First-principles data

orthorhombic ordered Zr0.5Ti0.5C (space group Pmmn, No. 59)
functional: PET-OMAD-S (machine-learned potential)
remark: doubtful: it relaxed to a cell whose proportions differ from the given one's by over 8%
lowest optical phonon at the zone centre (negative if imaginary): 167.5 cm⁻¹

orthorhombic ordered Cd0.25Hg0.25Mg0.5Se (space group Pmm2, No. 25), applied [010]–[100] shear of +3%
functional: HSE06@PBE
theoretical band gap: 1.71 eV

perovskite BaZrS3 (space group Pnma), -1.5% biaxial strain in the (010) plane
functional: GGA-PBE
lattice constant a: 7.060 Å
lattice constant b: 10.15 Å
lattice constant c: 6.921 Å
density: 4.350 g/cm³
mean distance to the nearest neighbour: 2.662 Å
shortest distance from Ba to its first shell of neighbours: 3.147 Å
experiment: BaZrS3 (distorted perovskite, Pnma): a = 7.061, b = 9.977 Å (Pnma setting, powder XRD, on the paper's own axes)

rhombohedral PbCdSSe (space group R3m, No. 160)
functional: BLYP
remark: without LO-TO splitting
highest zone-center phonon frequency: 274 cm⁻¹

hexagonal silica (SiO2) (space group P6_222, No. 180)
functional: GGA-PBEsol
theoretical band gap: 5.45 eV
experiment: SiO2 (amorphous, fused silica): band gap = 8.9 eV

monoclinic ScGa2Y3N6 (space group C2/m, No. 12)
functional: PBE0
theoretical band gap: 2.73 eV

trigonal Mg2ZnO3 (space group P3m1, No. 156), (0001)-plane biaxial strain: -1.6%
functional: DFT-LDA
volume: 11.3 Å³ per atom

trigonal ScCu2AlO4 (space group P312, No. 149)
functional: GGA-PBEsol
volume: 11.2 Å³ per atom

monoclinic GeSiN2O (space group Cc, No. 9), (010)-plane biaxial strain: +3%
functional: DFT-LDA
hole mass (harmonic mean over directions): 2.789 m_e

HfTiZr2O8 (space group P-42m), +3% uniaxial strain along [001]
functional: GGA-PBE
remark: doubtful
mean electron effective mass: 2.55 electron masses

rhombohedral ordered GaTe0.5Se0.5 (space group R3m, No. 160)
functional: GW (G₀W₀@PBE)
theoretical band gap: 0.82 eV
experiment: GaTe0.5Se0.5 (alloy, monoclinic, C2/m): band gap = 1.8 eV (nanostructure, photoluminescence)

hexagonal HfSiC2 (space group P6_3mc, No. 186)
functional: GGA-PBE
hole mass (harmonic mean over directions): 1.347 m_e

Al3InP4 (space group P-43m), -0.5% biaxial strain in the (001) plane
functional: HSE06@PBE
theoretical smallest direct gap: 2.376 eV

orthorhombic ordered Sn0.5Ge0.5Se (space group Pmn2_1, No. 31)
functional: HSEsol
theoretical band gap: 0.84 eV

ordered Sn0.5Ge0.5S, atomically thin sheet, +1.5% in-plane uniaxial strain perpendicular to the shortest lattice vector
functional: rev-vdW-DF2
theoretical band gap: 0.99 eV

cubic Zn3GaN (space group Pm-3m, No. 221)
functional: GGA-PBEsol
theoretical band gap: 0.00 eV

orthorhombic ordered Ge0.75Si0.25O2 (space group Cmmm, No. 65)
functional: GGA-PBEsol
remark: doubtful: it includes the strain energy of another functional's geometry
energy relative to the Immm order: -2.749 meV/atom

InAlO3 (space group Cm), -1% biaxial strain in the (001) plane
functional: revPBE+D3
theoretical band gap: 1.82 eV

trigonal ordered Mg0.5Zn0.5O (space group P3m1, No. 156)
functional: PET-OMat-S (machine-learned potential)
volume: 12.3 Å³ per atom

monoclinic zirconia
functional: DFT-LDA
volume: 11.4 Å³ per atom
experiment: volume = 11.74 Å³/atom (diffraction)

orthorhombic MoAg (space group Cmmm, No. 65)
functional: PET-OMat-S (machine-learned potential)
remark: doubtful: it relaxed to a cell whose proportions differ from the given one's by over 8%
shear modulus (Hill average): 44.66 GPa
Young's modulus (Hill average): 122.7 GPa
Poisson's ratio (Hill average): 0.374
longitudinal speed of sound in a polycrystal: 4.633 km/s
transverse speed of sound in a polycrystal: 2.078 km/s
elastic Debye temperature: 274.9 K

TiMoAl6 (space group P4/mmm), -3.6% biaxial strain in the (001) plane
functional: GGA-PBEsol
volume: 14.3 Å³ per atom

TaMo2N3 (space group P-6m2)
functional: GGA-PBEsol
lattice constant a: 2.855 Å
lattice constant c: 17.10 Å
density: 11.41 g/cm³
mean distance to the nearest neighbour: 2.172 Å
shortest distance from N to its first shell of neighbours: 2.155 Å
longest distance from N to its first shell of neighbours: 2.210 Å

Ni2GeSi (space group Pmc21)
functional: GGA-PBE
volume: 13.0 Å³ per atom